First-principles data

Compound & Symmetry & System & Method & Remark & Result & expt. \\
\hline
ordered Mg$_{0.75}$Zn$_{0.25}$Se$_{0.25}$Te$_{0.75}$ & Cm & (100) in-plane biaxial strain of +1.5%, no out-of-plane cell relaxation & HSE & without LO-TO splitting & highest phonon wavenumber at q = 0 (without LO–TO splitting) 278 cm-1 & - \\
SnTiO$_{3}$ & P2$_{1}$/m & +1.2% (010) biaxial strain & LDA+U & - & calculated bandgap energy 2.3 eV & unstrained SnTiO3 (R-3): band gap 1.82 eV (powder, diffuse reflectance) \\